Formula & Space group & Case & observed & Theory & Remark & Result \\
\hline
CdSnPBi & R3m & on the lattice of CdSnPSb & - & PBE+D3(BJ) & - & calculated band gap 0.00 eV \\
defect chalcopyrite CdAl$_{2}$Te$_{4}$ & - & +1.5% (001) biaxial strain & - & HSE06 & - & calculated band gap 2.51 eV \\
RuCu$_{2}$Al & No. 166 & keeping the AgCu$_{2}$Al lattice & - & PW91 & - & density of states within about 0.2 eV of the Fermi level 0.674 states/eV per atom \\
Cd$_{2}$HgS$_{2}$Se & No. 44 & - & - & PET-OMat-S (machine-learned potential) & without LO-TO splitting & highest zone-center phonon 262 cm⁻¹ \\
MgIn$_{2}$GeO$_{6}$ & No. 187 & - & - & MACE-MPA-0 (machine-learned potential) & - & bulk modulus 139 GPa \\
cubic lead zirconate & No. 221 & - & - & HSEsol & - & calculated smallest direct gap 3.403 eV \\
Sr$_{2}$ZrRuO$_{6}$ & No. 123 & - & - & SevenNet-l3i5 (machine-learned potential) & - & bulk modulus 167 GPa \\
cubic BaZrO3 & Pm-3m & started as R3m & Poisson's ratio 0.31, Debye temperature 544 K (from elastic constants, ultrasonic pulse echo) & PBEsol & - & energy relative to the Pm-3m structure 0.03 meV/atom; Poisson's ratio (Hill average) 0.247; longitudinal speed of sound in a polycrystal 6.873 km/s; transverse speed of sound in a polycrystal 3.982 km/s; elastic Debye temperature 536.9 K \\
Ca4ZnO5 & I4/m & - & - & rigid-ion Morse (force field) & - & volume 12.8 Å³ per atom \\
Mg$_{3}$Zn$_{2}$O$_{5}$ & No. 166 & uniaxial strain ε = +3% along [0001] & - & r²SCAN+D3(BJ) & - & energy relative to the unstrained cell 8.370 meV/atom; uniaxial stress, positive in tension 9.562 GPa \\
SiSn & No. 186 & +0.5% (0001) biaxial strain & - & CHGNet 0.3.0 (machine-learned potential) & - & volume 27.9 Å³ per atom \\
pyrite-type palladium disulfide & No. 205 & - & - & LDA & - & Poisson's ratio (Hill average) 0.406; longitudinal speed of sound in a polycrystal 5.280 km/s; transverse speed of sound in a polycrystal 2.101 km/s; elastic Debye temperature 279.3 K \\
LiPt$_{7}$ & No. 225 & - & - & r²SCAN & - & density of states within about 0.2 eV of the Fermi level 1.048 states/eV per atom \\
CdZnSeTe & No. 160 & - & - & r²SCAN & - & lowest optical phonon at the zone centre (negative if imaginary) 39.63 cm⁻¹ \\
YAgSTe & No. 25 & - & - & PBEsol & - & bulk modulus 50 GPa \\
Co$_{2}$Al$_{5}$ & No. 194 & -3% (0001) biaxial strain & - & PET-OMAD-S (machine-learned potential) & - & energy relative to the unstrained cell 20.54 meV/atom; mean in-plane stress, positive in tension -8.532 GPa \\
IrNi7Si8 & Cm & at 4 GPa & - & r²SCAN & - & calculated band gap 0.00 eV \\
ScVPSb & P63mc & at 15 GPa & - & PBE & doubtful & density of states within about 0.2 eV of the Fermi level 0.254 states/eV per atom \\
PbGe$_{2}$Se$_{3}$ & No. 164 & - & - & HSE06 & - & calculated band gap 0.42 eV \\
SrZnOTe & Cmcm & - & - & PBEsol & - & volume 23.9 Å³ per atom \\
EuGaAl$_{3}$ & No. 119 & - & - & SevenNet-l3i5 (machine-learned potential) & without LO-TO splitting & highest zone-center phonon 352 cm⁻¹ \\
CrMn$_{3}$O$_{6}$ & No. 146 & - & - & BLYP & - & magnetic moment 0.30 μB per atom \\
Ga$_{4}$P$_{3}$N & No. 8 & (010) in-plane biaxial strain of +2.4%, no out-of-plane cell relaxation & - & PBE & - & calculated band gap 0.00 eV \\
ZrWC$_{2}$ & No. 25 & uniaxial strain ε = -3% along [001] & - & r²SCAN & - & density of states within about 0.2 eV of the Fermi level 0.666 states/eV per atom; mean Fermi velocity 3.172 10⁵ m/s; energy relative to the unstrained cell 13.96 meV/atom; uniaxial stress, positive in tension -12.28 GPa \\